Computed values

crystal; space group; case; functional; remark; result; expt.
BiVO4; P-4m2; -; PET-OMAD-S (machine-learned potential); without LO-TO splitting; highest Γ-point phonon frequency 553 cm⁻¹; BiVO4 (monoclinic scheelite (clinobisvanite), C2/c): highest zone-centre phonon 826 cm⁻¹ (powder, Raman spectroscopy)
Sn2SeTe3; -; sheet; PBEsol; doubtful; VBM depth below vacuum 5.2 eV; -
Al4AsSb3; R3m; (0001) in-plane biaxial strain of +3%; PBE; -; V/N 30 A^3/atom; -
TaW3Si8; I4/mmm; -; PBE; -; lowest zone-centre optic mode frequency (negative when imaginary) 138.1 cm⁻¹; -
TiCu2Al; P4mm; -; r²SCAN; -; E_form -0.2 eV/atom; -
CdSn3O4; P4mm; -; LDA; doubtful: it includes the strain energy of another functional's geometry; E_form -1.3 eV/atom; -
TiAl; Pmm2; -; SCAN; doubtful: it includes the strain energy of another functional's geometry; ΔE vs. Pmmm order -35.87 meV per atom; -
Co2AgAu; P-6m2; +0.75% [1-100] uniaxial strain; PBEsol; -; net magnetization 0.9 μ_B/atom; -
AsMnSe3; C2/m; -; HSE06; -; maximum site-projected spin moment 3.619 μ_B; -
B3N2P; P6_3/mmc; -; GFN1-xTB (tight binding); "doubtful: it relaxed to a cell whose proportions differ from the given one's by over 8%; without LO-TO splitting"; highest Γ-point phonon frequency 1623 cm⁻¹; -
TiMoC2; R-3m; +2.4% uniaxial strain along [0001], other dimensions held; r²SCAN; -; "electronic density of states near the Fermi level (within about 0.2 eV) 0.319 states/eV per atom; average band velocity magnitude at E_F 5.251 10⁵ m/s; E_strain 10.09 meV per atom; uniaxial normal stress (compression negative) 13.18 GPa"; -
CoGe3; P42/mnm; -; PBE; -; electronic density of states near the Fermi level (within about 0.4 eV) 0.525 states/eV per atom; -
MoVS3Se; P3m1; -; PBE+D3(BJ); -; "unit-cell parameter a 3.182 Å; c lattice constant 11.93 Å; calculated density 5.113 g/cm^3; average nearest-neighbor distance ⟨d_NN⟩ 2.395 Å"; -
Ga5PAs4; R3m; -; r2SCAN+D3(BJ); -; m_e* 0.07 mₑ; -
CdPbO2; -; two-dimensional crystal, biaxial in-plane strain ε = +1%; rev-vdW-DF2; -; VBM depth below vacuum 4.1 eV; -
SiO2; Fd-3m; -1.2% [111] uniaxial strain; LDA; without LO-TO splitting; highest Γ-point phonon frequency 1196 cm⁻¹; unstrained SiO2 (rutile (stishovite), P42/mnm): highest zone-centre phonon 967 cm⁻¹ (Raman scattering)